Simulation summary

Task: estimate the r2SCAN result for NaHf3SnB5 [P-3m1].
Answer: density 9.07 g cm⁻³, E_hull (compound itself excluded from the hull) 56 meV/atom, cohesive energy 6.27 eV atom⁻¹ and N(E_F) 0.14 per eV per atom

Q: What does r2SCAN give for hexagonal gallium niobium oxide (GaNb₃O₆) [P6₃22]?
A: The density is 6.49 g cm⁻³ and the cohesive energy is 6.32 eV atom⁻¹.

When Mg2As2O7 (C2/m) is measured, the volume is 11.77 Å³/atom (diffraction).
Q: What does r2SCAN give for Mg2As2O7 [P21/c]?
A: The mean atomic volume is 11.3 Å^3/atom.

Task: estimate the HSE06 result for Cu2BeSiTeSe3 [Pc].
Answer: mean atomic volume 21.2 Å^3/atom

Task: estimate the r²SCAN+rVV10 result for rhombohedral SrScZn₃ intermetallic [R3̄m].
Answer: enthalpy of formation -0.34 eV atom⁻¹

Task: estimate the the study of a defect (r²SCAN+rVV10, against HSE06's band edges) result for Pd replacing Ag (Pd_Ag) in orthorhombic AgSbS [Pnma].
Answer: energy of formation of the defect with the Fermi energy at the gap centre, in the growth limit that favours it 1.37 eV

Q: What does r2SCAN give for the (221) surface of Pt2CuIn [P4/mmm]?
A: The surface formation energy is 1.52 J/m^2.

Task: estimate the HSE06 result for rhombohedral calcium mercury oxide (CaHgO₂) [R3̄m].
Answer: theoretical smallest direct band-gap energy E_g,dir 4.21 eV

Task: estimate the r²SCAN+rVV10 result for orthorhombic Mo₂W₃Mg₄N₁₀H₂ [Cmcm].
Answer: shear modulus G 178 GPa and modulus of elasticity 430 GPa

Experiment gives SiO2 (phase not stated) a density of 2.65 g/cm³ (crystalline). Experiment gives SiO2 (α-quartz, P3221) a cohesive energy of 1859 kJ/mol (298 K, enthalpy of atomisation from thermochemical data).
Task: estimate the r2SCAN result for monoclinic SiO₂ [C2].
Answer: density 2.16 g cm⁻³, E_hull (compound itself excluded from the hull) 11 meV/atom and cohesive energy 6.46 eV atom⁻¹

Q: What does r²SCAN+rVV10 give for orthorhombic cesium carbide (CsC₄) [Pmma]?
A: The density is 4.64 g cm⁻³, the E_hull (compound itself excluded from the hull) is 103 meV/atom, the cohesive energy is 6.30 eV atom⁻¹ and the N(E_F) is 0.17 per eV per atom.

Q: What does r2SCAN give for the (010) surface of KPdNb7O19 [Pc]?
A: The surface formation energy is 0.95 J/m^2.

Task: estimate the r2SCAN result for La3Al2O7 [I4/mmm].
Answer: mean atomic volume 12.0 Å^3/atom

Q: What does HSE06 give for MgZn2N2 [P-3m1]?
A: The enthalpy of formation is -0.20 eV atom⁻¹.

Q: What does r2SCAN give for the (100) surface of monoclinic cesium thallium zirconium fluoride (CsTlZrF₈) [C2/c]?
A: The ionization potential is 8.82 eV.

In the lab, LiReO4 (P-1) shows a volume of 14.47 Å³/atom (diffraction).
Task: estimate the r2SCAN result for orthorhombic lithium rhenium oxide (LiReO₄) [Cmcm].
Answer: mean atomic volume 13.3 Å^3/atom

Q: What does r2SCAN give for tetragonal nickel rhenium oxide (NiRe₂O₆) [P4₂/mnm]?
A: The theoretical band gap is 0.00 eV.

Task: estimate the r2SCAN result for orthorhombic yttrium germanide (YGe) [Pnma].
Answer: mean atomic volume 22.7 Å^3/atom

Task: estimate the r²SCAN+U result for triclinic InNi₇Ag₂₃KF₄₈ [P1].
Answer: enthalpy of formation -1.64 eV atom⁻¹

Task: estimate the r²SCAN+rVV10 result for Mg4N2Te [Fd-3m].
Answer: enthalpy of formation -0.84 eV atom⁻¹

Task: estimate the r2SCAN result for the (100) surface of orthorhombic ordered In₀.₅Ga₀.₅N [Pna2₁].
Answer: ionization potential 5.43 eV

Q: What does r²SCAN+rVV10 give for rhombohedral hafnium fluoride (HfF₄) [R3m]?
A: The bulk modulus B_0 is 100 GPa.

Q: What does r2SCAN give for the (202̄1) surface of hexagonal Mg₃₂TeSe₂₅S₆ [P6̄m2]?
A: The surface formation energy is 0.63 J/m^2.

Q: What does r²SCAN+U give for the (001) surface of monoclinic copper tantalum oxide (Cu₂Ta₄O₁₁) [C2/c] (remark: may be polar)?
A: The surface formation energy is 1.32 J/m^2.

Task: estimate the HSE06 result for cubic barium palladium oxide (BaPd₃O₄) [Pm3̄n].
Answer: theoretical smallest direct band-gap energy E_g,dir 0.27 eV and theoretical band gap including spin-orbit coupling 0.20 eV

When Ba4Ru3O10 (Cmce) is measured, the ordered moment is 1 μB (for Ru, neutron powder diffraction).
Q: What does r2SCAN give for orthorhombic barium ruthenium oxide (Ba₄Ru₃O₁₀) [Cmce]?
A: The highest magnetic moment on any atom is 1.08 μB, the magnetic polarization J is 0.00 T and the energy by which FM order is favored over the best competing order is -25 meV per magnetic atom.

Task: estimate the r2SCAN result for rhombohedral titanium tungsten carbide (Ti₃W₄C₇) [R3].
Answer: enthalpy of formation -0.40 eV atom⁻¹

Task: estimate the r²SCAN+U+rVV10 result for hexagonal CuSiO₃ [P6₃/m].
Answer: bulk modulus B_0 46 GPa

Q: What does r2SCAN give for monoclinic ThSiSe [P2₁/m]?
A: The shear modulus G is 53 GPa and the modulus of elasticity is 133 GPa.

Q: What does r2SCAN give for orthorhombic WSeS [Pnma]?
A: The magnetization M is 0.00 μB per atom.

Q: What does r2SCAN give for trigonal cobalt vanadium telluride (CoVTe₂) [P3̄m1]?
A: The bulk modulus B_0 is 79 GPa.

Task: estimate the r²SCAN+rVV10 result for monoclinic LiV₂Mo₂O₁₂As [P2₁/c].
Answer: magnetization M 0.00 μB per atom